DFT results

When Pb3ZrSn2O9 (lead zirconium tin oxide) (Cmmm) is calculated with SevenNet-0 (machine-learned potential), the volume per atom is 14.4 Å3/atom. When TaO2F (P4/mmm) (+1.5% [110] uniaxial strain) is calculated with PET-OMAD-S (machine-learned potential), the volume per atom is 15.2 Å3/atom. We ran r2SCAN on Cu2AlGaO4 (Imm2) (-0.5% biaxial strain in the (001) plane) and found that its volume per atom is 10.4 Å3/atom. When rhombohedral GeSe (R3m) (biaxial ε∥ = -1%, (0001) plane) is calculated with PET-MAD-S 1.6 (machine-learned potential) (remark: doubtful: it relaxed to a cell whose proportions differ from the given one's by over 8%), the volume per atom is 23.7 Å3/atom. As measured, unstrained GeSe (Pnma) has a volume of 22.91 Å³/atom (diffraction). When CuZnSe2 (copper zinc selenide) (R3m) (biaxial ε∥ = -1%, (0001) plane) is calculated with PBE, the volume per atom is 22.0 Å3/atom. When Hf3Zr3RuN7 (I4mm) is calculated with PBE, the volume per atom is 11.7 Å3/atom. When Co3PdTe4 (cobalt palladium telluride) (P2/m) is calculated with PBE (remark: doubtful), the volume per atom is 18.8 Å3/atom. When B20 MnSi (+2.4% [110] uniaxial strain) is calculated with PBEsol, the volume per atom is 11.3 Å3/atom. As measured, unstrained MnSi (P213) has a volume of 11.82 Å³/atom (diffraction). When VNbO4 (vanadium niobium oxide) (I-4m2) is calculated with PBE, the volume per atom is 12.4 Å3/atom. We ran r2SCAN on the Sr-Au compound SrAu2 (P6/mmm) (biaxial ε∥ = -1.5%, (0001) plane) and found that its volume per atom is 25.2 Å3/atom. When unstrained SrAu2 (Imma) is measured, the volume is 24.15 Å³/atom (diffraction). When the Li-Cu compound LiCu (Pm-3m) is calculated with SevenNet-0 (machine-learned potential), the volume per atom is 12.6 Å3/atom. When TiO (titanium oxide) (Fm-3m) is calculated with GFN1-xTB (tight binding), the volume per atom is 10.2 Å3/atom. In the lab, it shows a volume of 9.11 Å³/atom (diffraction). We ran r2SCAN on AlLuSi2O7 (C2/c) and found that its volume per atom is 11.3 Å3/atom. When InTlSSe (P4/mmm) is calculated with PBE, the volume per atom is 25.5 Å3/atom. We ran SCAN on NbTeF2 (P4/mmm) and found that its volume per atom is 22.8 Å3/atom. We ran PBE+D3(BJ) on ScNbSe4 (scandium niobium selenide) (P-6m2) (biaxial ε∥ = +1.2%, (0001) plane) and found that its volume per atom is 22.4 Å3/atom.